First-principles data

formula; symmetry; case; theory; remark; result; measured
caesium azide (CsN3); R-3m, No. 166; -; DD-PBE0; -; computed minimum direct band gap 7.460 eV; -
SrPdO3; P6322; -; DD-RSH-CAM; -; computed band gap E_g 5.00 eV; -
HI2K; R-3m, No. 166; -; r²SCAN+D3(BJ); without LO-TO splitting; highest Γ-point phonon frequency 773 cm^-1; -
LaTi2Zn; P4mm, No. 99; -; AM05; -; "density of electronic states g(E) within roughly 0.2 eV on either side of the Fermi level 1.153 states/eV per atom; average band velocity magnitude at E_F 2.880 10⁵ m/s"; -
HfSn2; Cmcm, No. 63; -; HISS; -; lowest zone-centre optic mode frequency (negative when imaginary) 63.19 cm^-1; -
BaPPt; P-6m2, No. 187; -; GGA-PBEsol; -; "ρ_ab (phonon-limited, 300 K) 33.10 uOhm cm; phonon-limited resistivity along the c axis at 300 K 609.2 uOhm cm; λ_ep 0.824; electronic MFP λ_e (T = 300 K) 3.421 nm"; -
CdIn2S4; P-42m; -; PET-OMat-S (machine-learned potential); -; average volume per atom 26.8 Å^3/atom; CdIn2S4 (Fd-3m): volume = 22.48 Å³/atom (diffraction)
AgMgZn2; I4/mmm, No. 139; -; HSE12; -; "density of electronic states g(E) within roughly 0.2 eV on either side of the Fermi level 0.221 states/eV per atom; average band velocity magnitude at E_F 11.91 10⁵ m/s"; -
AsGaHRb; P3m1, No. 156; -; GGA-PBEsol; -; "VRH shear modulus G 22.10 GPa; E_VRH 54.55 GPa; C11 86.66 GPa; C12 24.12 GPa; C13 17.84 GPa"; -
Br3INb2O2; P1, No. 1; +3% axial strain along [010] at fixed cross-section; HSE06+D3(BJ); without LO-TO splitting; highest Γ-point phonon frequency 527 cm^-1; -
AsCa2CdSb; Cmc2_1, No. 36; fixed Ca2MgAsSb cell; HSE; -; computed minimum direct band gap 1.325 eV; -
Ga3AlN3As; P3m1; -; r²SCAN; -; "unit cell dimension a 3.339 Å; lattice parameter c 11.22 Å; density 5.412 g/cc; mean nearest-neighbour distance 2.011 Å; minimum first-shell distance around N 1.948 Å; distance from N to its farthest first-shell neighbor 2.010 Å"; -